Computed values

Task: estimate the r2SCAN+rVV10 result for SnAu2BaS4 (I222) (at 600 kelvin).
Answer: frequency ω at which the normalized cumulative κL reaches 50% 27 cm^-1 and frequency ω at which the normalized cumulative κL reaches 90% 73 cm^-1

Task: estimate the r2SCAN result for Ta2C (Pnma).
Answer: atomic volume 13.8 Å³/atom
Experimentally, Ta2C (P-3m1) has a volume of 13.77 Å³/atom (293 K, diffraction).

Q: What does r2SCAN give for ZrLi2TeO6 (R3) (at 600 kelvin)?
A: The κL,a is 3.7 W/mK, the phonon thermal conductivity along b is 3.7 W/mK and the lattice thermal conductivity along the c axis is 3.8 W/mK.

Q: What does r2SCAN give for Rh2Al9 (P21/c) (at 300 K) (remark: metallic, and in good metals electrons carry most of the heat; the lattice part leaves out scattering by electrons, so may be too high)?
A: The phonon thermal conductivity (κph) is 2.4 W/mK, the lattice thermal conductivity without isotope scattering is 2.4 W/mK, the κL at 100 nm grain size is 1.9 W/mK, the phonon thermal diffusivity is 1.1 mm²/s, the constant-volume volumetric heat capacity ρc_v is 2.32 MJ/(m³ K) and the heat-capacity-weighted relative anharmonic linewidth (% of phonon frequency) is 3.3.